Computed values

ordered Mg₀.₅Hg₀.₅SiAs₂ [I4̄] was studied in r²SCAN, where its gap slope with pressure equals 90.3 meV/GPa, its calculated gap slope with log volume equals -6.05 eV, its calculated least direct gap slope with log volume equals -6.05 eV and its hydrostatic bulk modulus equals 67.0 GPa. Within r²SCAN, LiCu₂BP₂O₁₀H₂ [C2/c] is found to have a gap slope with pressure of -46.3 meV/GPa, a calculated gap slope with log volume of 2.90 eV, a calculated least direct gap slope with log volume of 2.67 eV, a log moment slope with log volume of 0.04 and a hydrostatic bulk modulus of 62.6 GPa. Within r2SCAN+U, FeBa₂O₃F [P4/nmm] is found to have a gap slope with pressure of -2.1 meV/GPa, a calculated gap slope with log volume of 0.19 eV, a calculated least direct gap slope with log volume of 0.06 eV, a log moment slope with log volume of 0.09 and a hydrostatic bulk modulus of 92.7 GPa. PtSi₆₄ [R3̄m] was studied in r²SCAN, where its gap slope with pressure equals -13.5 meV/GPa, its calculated gap slope with log volume equals 1.31 eV and its hydrostatic bulk modulus equals 97.1 GPa. Within r²SCAN, SrGaTaO5 [C2/c] is found to have a gap slope with pressure of 26.5 meV/GPa, a calculated gap slope with log volume of -2.94 eV, a calculated least direct gap slope with log volume of -2.65 eV and a hydrostatic bulk modulus of 111 GPa. Within r²SCAN, VN (vanadium(III) nitride) [I4₁md] is found to have a gap slope with pressure of 0.2 meV/GPa, a calculated gap slope with log volume of -0.08 eV, a calculated least direct gap slope with log volume of 0.25 eV and a hydrostatic bulk modulus of 356 GPa. In experiments on VN (Fm-3m), the bulk modulus is 267.7 GPa (film, from elastic constants measured by line-focus acoustic microscopy). Within r2SCAN+rVV10, TiLi₂Cs₂Te₄ [C222] is found to have a gap slope with pressure of -93.5 meV/GPa, a calculated gap slope with log volume of 1.52 eV, a calculated least direct gap slope with log volume of 1.21 eV and a hydrostatic bulk modulus of 16.2 GPa. Within r2SCAN+rVV10, Tl₃BSe₃ [P2₁/m] is found to have a gap slope with pressure of -209 meV/GPa, a calculated gap slope with log volume of 4.58 eV, a calculated least direct gap slope with log volume of 4.76 eV and a hydrostatic bulk modulus of 21.9 GPa. Within r2SCAN+U, NiGeO₃ [R3̄] is found to have a gap slope with pressure of 31.6 meV/GPa, a calculated gap slope with log volume of -6.76 eV, a calculated least direct gap slope with log volume of -6.72 eV, a log moment slope with log volume of 0.00 and a hydrostatic bulk modulus of 214 GPa. NaH [Fm-3m] was studied in r²SCAN, where its gap slope with pressure equals 74.0 meV/GPa, its calculated gap slope with log volume equals -1.80 eV, its calculated least direct gap slope with log volume equals -2.28 eV and its hydrostatic bulk modulus equals 24.4 GPa. In the lab, it shows a bulk modulus of 19 GPa (NaCl). Within r2SCAN+rVV10, TiK₂Br₄Cl₂ [C2/m] is found to have a gap slope with pressure of -21.4 meV/GPa, a calculated gap slope with log volume of 0.39 eV, a calculated least direct gap slope with log volume of 0.42 eV and a hydrostatic bulk modulus of 18.4 GPa. Within r2SCAN+U+rVV10, MnPO₃F·2H₂O [P1̄] is found to have a gap slope with pressure of -14.3 meV/GPa, a calculated gap slope with log volume of 0.58 eV, a calculated least direct gap slope with log volume of 0.64 eV, a log moment slope with log volume of 0.01 and a hydrostatic bulk modulus of 40.7 GPa. Within r²SCAN, β-AlCaNaF₆ is found to have a gap slope with pressure of 81.0 meV/GPa, a calculated gap slope with log volume of -5.30 eV, a calculated least direct gap slope with log volume of -5.69 eV and a hydrostatic bulk modulus of 65.4 GPa. Within r2SCAN+rVV10, BAsSe4 [I-4] is found to have a gap slope with pressure of -90.2 meV/GPa, a calculated gap slope with log volume of 2.59 eV, a calculated least direct gap slope with log volume of -0.28 eV and a hydrostatic bulk modulus of 28.8 GPa. Within r2SCAN+rVV10, NaCl-type strontium monotelluride is found to have a gap slope with pressure of -69.1 meV/GPa, a calculated gap slope with log volume of 2.53 eV, a calculated least direct gap slope with log volume of 1.82 eV and a hydrostatic bulk modulus of 36.7 GPa. In the lab, SrTe (Fm-3m) shows a bulk modulus of 39.5 GPa (powder). Within r²SCAN, PbZn₂B₂O₆ [Pccn] is found to have a gap slope with pressure of -11.0 meV/GPa, a calculated gap slope with log volume of 0.52 eV, a calculated least direct gap slope with log volume of 0.52 eV and a hydrostatic bulk modulus of 47.2 GPa.